compound & symmetry & system & method & remark & result & measured \\
\hline
Cu2PbO2 & C2/c & -0.75% biaxial strain in the (010) plane & r2SCAN meta-GGA & doubtful & direction-averaged hole mass m_h (harmonic mean) 1.404 m_e & - \\
Fe2 Hf1 V1 & Fm-3m & - & DFT (PBE) & - & density of electronic states g(E) within roughly 0.2 eV on either side of the Fermi level 0.916 states/eV per atom; average electron speed at the Fermi level 2.666 10⁵ m/s; spin polarisation in the vicinity of the Fermi level 61.17 %; largest local magnetic moment (spin contribution) 0.749 μB & - \\
Mo1 N2 W1 & P3m1 & under biaxial strain of -2.4% in the (0001) plane & DFT (PBE) & - & lattice strain Δd/d_0 of the (0001) planes 1.365 % & - \\
Pb3Se2Te & P-3m1 & - & r2SCAN meta-GGA & - & calculated E_g^dir 0.809 eV & - \\
GST-124 & R-3m & - & DFT-LDA & - & density of electronic states g(E) within roughly 0.2 eV on either side of the Fermi level 0.340 states/eV per atom & - \\
Nb4 Ru8 Ta1 Ti3 & P4mm & - & PET-OMat-S (machine-learned potential) & - & elastic stiffness constant C44 75.96 GPa; Poisson's ratio from the Hill-averaged bulk and shear moduli 0.342; longitudinal acoustic velocity (polycrystalline average) 5.625 km/s; transverse acoustic velocity v_T in polycrystalline form 2.759 km/s; Debye temperature from elastic constants 369.7 K & - \\
Al1 Bi2 Fe1 O6 & P4/mmm & - & DFT (PBE) & - & a 3.804 Å; c-axis lattice parameter 7.702 Å; crystal density 8.893 g cm⁻³; average nearest-neighbor distance 2.059 Å & - \\
diamond-cubic Ge & Fd-3m & - & CHGNet 0.3.0 (machine-learned potential) & without LO-TO splitting & top zone-centre optical mode 157 cm^-1 & highest zone-centre phonon 300 cm⁻¹ (at room temperature, by Raman spectroscopy, on intrinsic Ge) \\
In3PAsSb & Cm & -2.4% biaxial strain in the (001) plane & DFT (PBEsol) & - & V/N 29.1 Å³/atom & - \\
Al1 In3 N4 & Cm & ε_biax = +1.5% in the (001) plane, all other strains zero & RPBE & - & calculated E_g^dir 0.246 eV & - \\
Cs2 F3 H3 Pt1 & Fmm2 & - & DFT (PBEsol) & - & transverse acoustic velocity v_T in polycrystalline form 1.190 km/s; Debye temperature from elastic constants 149.0 K & - \\
Fe1 Li2 O8 S2 & P21/c & - & r2SCAN meta-GGA & - & net spin moment 0.00 μ_B/atom & - \\
Ga2AsCl & P-6m2 & on the lattice of Ga2PCl & DFT-LDA & - & density of electronic states g(E) within roughly 0.2 eV on either side of the Fermi level 0.350 states/eV per atom & - \\
FeIr2Sn3 & Cmmm & - & r2SCAN meta-GGA & doubtful: it includes the strain energy of another functional's geometry & heat of formation -0.09 eV/atom & - \\
Ge1 Hf2 O8 Si1 & I-4 & - & r2SCAN meta-GGA & doubtful: it includes the strain energy of another functional's geometry & heat of formation -3.17 eV/atom & - \\
Fe1 S2 Se2 Zr2 & Cm & under biaxial strain of +0.5% in the (001) plane & DFT (PBE) & - & largest local magnetic moment (spin contribution) 2.246 μB; energy relative to the unstrained structure 0.350 meV atom⁻¹; direction-averaged in-plane stress σ_ip (positive for tension) 0.588 GPa & - \\
B1 Si1 Sn1 Ti6 & P-6 & - & PET-OMat-S (machine-learned potential) & - & elastic stiffness constant C44 95.00 GPa & - \\
Cl2 In1 N2 V1 & Cm & - & DFT-LDA & without LO-TO splitting & top zone-centre optical mode 853 cm^-1 & - \\
alpha-Zr & P63/mmc & - & DFT (PBE) & - & density of electronic states g(E) within roughly 0.2 eV on either side of the Fermi level 1.028 states/eV per atom; average electron speed at the Fermi level 3.258 10⁵ m/s & - \\
Janus SnSSe & P3m1 & - & PBE+D3(BJ) & - & elastic stiffness constant C33 31.15 GPa; elastic stiffness constant C44 10.89 GPa & - \\
Er1 Mn6 P1 Si3 & P-6m2 & - & DFT (PBE) & - & heat of formation -0.51 eV/atom & - \\
Sn1 Te4 V1 & - & two-dimensional crystal & DFT (PBE) & - & workfunction 4.87 eV & - \\
wurtzite indium mononitride & P63mc & - & r²SCANh & - & calculated E_g^dir 0.561 eV & band gap 0.7 eV (photoluminescence) \\
Cd3 Mg3 Se8 Zn2 & Pm & - & r2SCAN meta-GGA & - & direction-averaged hole mass m_h (harmonic mean) 0.419 m_e & - \\